Computed values

[PET-MAD-S 1.6 (machine-learned potential)] wurtzite GaAs (P63mc): volume = 22.8 Å³/atom; vs experimental value: GaAs (F-43m): volume 22.59 Å³/atom (diffraction)
[DFT-r2SCAN] B2NSb (R3m): volume = 12.2 Å³/atom
[EAM (force field)] FeNi2 (Cmmm): volume = 10.4 Å³/atom
[SevenNet-0 (machine-learned potential)] YScSi2O7 (C2), C2 ordering, 100% unlike pairs: volume = 12.5 Å³/atom
[PET-OMAD-S (machine-learned potential)] Hf2SnSiO8 (I-4m2), -3% (001) biaxial strain: volume = 11.4 Å³/atom
[DFT-PBE] K2TaNbO6 (P4/mmm): volume = 13.0 Å³/atom
[PET-OMat-S (machine-learned potential)] LiAlNb2O6 (Pmm2), pressure: 8 GPa: volume = 11.3 Å³/atom
[DFT-PBE] ScNaF4 (R-3m), uniaxial strain ∥ [0001]: +0.8%: volume = 12.7 Å³/atom; vs experimental value: unstrained ScNaF4 (P31): volume 12.50 Å³/atom (293 K, diffraction)
[revPBE] NiCdSn8 (C222): volume = 26.8 Å³/atom
[PBE+D3(BJ)] CaScNH2 (P-6m2): volume = 18.0 Å³/atom
[DFT-r2SCAN] WMo2Si6 (C222), uniaxial strain ∥ [001]: -2.4%: volume = 13.2 Å³/atom
[rigid-ion Morse (force field)] TiSiO4 (I41md): volume = 9.4 Å³/atom
[Stillinger-Weber (force field)] GaN (gallium(III) nitride), uniaxial strain ∥ [11-20]: +0.5%: volume = 11.5 Å³/atom; vs experimental value: unstrained GaN (P63mc): volume 11.52 Å³/atom (diffraction)
[MACE-MPA-0 (machine-learned potential)] alpha-manganese(II) telluride, uniaxial strain ∥ [1-100]: -1%: volume = 23.9 Å³/atom; vs experimental value: unstrained MnTe (P63/mmc): volume 24.89 Å³/atom (diffraction)
[DFT (LDA)] PbGeO2 (P4/nmm): volume = 16.1 Å³/atom
[DFT-PBEsol] Cd3Hg3S3TeSe2 (P31m): volume = 27.8 Å³/atom